Simulation summary

Task: estimate the r2SCAN result for substitutional Hf on the Sc site (Hf_Sc) in Sc₂InAlN₄ [#65] (1/8 substitution).
Answer: a-axis length 6.296 Å, cell length b 8.930 Å, length of lattice vector c 3.127 Å, ⟨d⟩ from the doped site to its 6 NNs 2.204 Å and change in average atomic volume 0.409 %

Q: What does HSE06+D3(BJ) give for Nb₂Pt₂S₆TeSe [#8]?
A: The atomic volume is 18.9 Å^3/atom.

Q: What does PET-OMat-S (machine-learned potential) give for SnGe3RuP4 [P1]?
A: The heat of formation is -0.16 eV atom⁻¹.

Q: What does OFR2 give for quaternary Heusler CrFeCoGe [#216]?
A: The magnetic moment is 0.75 μ_B/atom.
Experimentally, it has a saturation moment per atom of 0.75 μB (polycrystal, 5 K, M(H) in a PPMS).

Task: estimate the LDA result for the (001) surface of MgTi4O8 [F-43m] (8.4 Å film) (remark: doubtful: it includes the strain energy of another functional's geometry).
Answer: E_surf 0.90 J/m2

Task: estimate the PET-OMat-S (machine-learned potential) result for SrZnSn₂ [#11].
Answer: heat of formation -0.43 eV atom⁻¹

Q: What does r2SCAN give for FeCo₃Pd₂(112̄0) surface [#156] (thickness t = 3.9 Å) (remark: doubtful)?
A: The degree of spin polarisation around EF is -64.48 %.

Q: What does r2SCAN give for the (010) surface of Cu2CdSiSSe3 [Cm] (11.9 Å film)?
A: The E_surf is 0.54 J/m2.

Q: What does PBEsol give for WMoRu6 [P-3m1]?
A: The atomic volume is 13.8 Å^3/atom.

Task: estimate the HISS result for Ca₂HfO₄ [#55].
Answer: computed lowest direct bandgap 6.305 eV

Task: estimate the r2SCAN result for a neutral O vacancy defect (Vac_O) (next to 2 Fe) in Ba₃Fe₂PbO₉ [#164] (30-atom simulation cell).
Answer: mean radial shift ⟨Δr⟩ of the defect's first neighbours (negative if inward) 0.205 Å and largest host-atom relaxation distance 0.206 Å

Q: What does LDA give for a neutral single vacancy (Vac_C) in AA-stacked graphite (carbon) (72-atom simulation cell) (remark: doubtful)?
A: The total spin moment per cell is 0.287 μB and the maximum spin magnetic moment on a single atom is 0.069 μB.

Q: What does PBEsol give for NaSnF₂Cl(010) surface [#11] (thickness t = 9.9 Å)?
A: The E_vac − E_CBM is 1.98 eV.

Q: What does r2SCAN give for InSnBi(100) surface [#107] (thickness t = 3.6 Å)?
A: The E_surf is 0.32 J/m2.

Task: estimate the r2SCAN+SOC result for the (100) surface of LaRuGe3 [I4mm] (6.6 Å film).
Answer: DOS within ~0.2 eV of EF 0.499 states/eV per atom

Task: estimate the HSE06 result for FeCo₂B(010) surface [#62] (thickness t = 16.3 Å) (remark: doubtful).
Answer: work function φ 3.92 eV